Calculated properties

With HISS, we obtain for AsCaCd (space group C2/m) a calculated minimum direct band gap of 1.922 eV and a directionally averaged hole effective mass (harmonic mean) of 0.550 m_0. With HSE06, we obtain for wadsleyite (magnesium orthosilicate) (space group Imma) a calculated minimum direct band gap of 6.646 eV. In experiments on Mg2SiO4 (Pnma), the optical gap is 8.4 eV (optical absorption and reflectivity). Calculations on MoSe6W2 (space group P-6m2) (at a pressure of 0.5 GPa) with optB88-vdW yield a calculated minimum direct band gap of 1.315 eV. With HSE06, we obtain for sodium peroxide (space group Cmce) a calculated minimum direct band gap of 4.650 eV and a directionally averaged hole effective mass (harmonic mean) of 2.842 m_0.